{"formula": "CaGa2O4", "sg": "No. 227", "case": "point defect Va_Ca^{×}, 28-atom cell", "xc": "hybrid DFT (HSE06)", "computed maximum gap around the Fermi energy [eV]": 1.940, "computed gap between the highest occupied and lowest unoccupied levels [eV]": 1.610, "total magnetization of the cell [Bohr magnetons]": 2, "largest atomic spin magnetic moment [Bohr magnetons]": 0.492}
{"formula": "Sr2Sc2O5", "sg": "No. 12", "case": "point defect Va_O^{×} (3-fold site), 36-atom cell", "xc": "PBE0", "computed maximum gap around the Fermi energy [eV]": 2.968, "computed gap between the highest occupied and lowest unoccupied levels [eV]": 2.791}
{"formula": "chalcopyrite AgInTe2", "xc": "SCAN+rVV10", "computed maximum gap around the Fermi energy [eV]": 0.295, "computed gap between the highest occupied and lowest unoccupied levels [eV]": 0.295, "experiment": "band gap 1.04 eV"}
{"formula": "Zn8S3Se4Te", "sg": "No. 6", "case": "point defect Cl_S (site 1 of 3), 1 in 6", "xc": "r2SCAN+rVV10", "computed maximum gap around the Fermi energy [eV]": 1.292, "computed gap between the highest occupied and lowest unoccupied levels [eV]": 0.000}
{"formula": "AgBiSBr2", "sg": "Cmcm", "xc": "B3LYP", "computed maximum gap around the Fermi energy [eV]": 1.946, "computed gap between the highest occupied and lowest unoccupied levels [eV]": 1.946}
{"formula": "LiYF4", "sg": "I41/a", "xc": "r2SCAN0", "computed maximum gap around the Fermi energy [eV]": 11.54, "computed gap between the highest occupied and lowest unoccupied levels [eV]": 11.54, "experiment": "optical gap 10.5 eV (host band transition energy)"}
{"formula": "SnSi6C7", "sg": "No. 146", "xc": "WC", "computed maximum gap around the Fermi energy [eV]": 1.447, "computed gap between the highest occupied and lowest unoccupied levels [eV]": 1.447}
{"formula": "HfTi2GeO8", "sg": "No. 71", "case": "point defect F_O (next to 1 Hf and 2 Ti), 1 in 32", "xc": "Hartree-Fock", "remark": "doubtful: this method may have relaxed the cell to another structure than the given one", "computed maximum gap around the Fermi energy [eV]": 7.833, "computed gap between the highest occupied and lowest unoccupied levels [eV]": 7.833}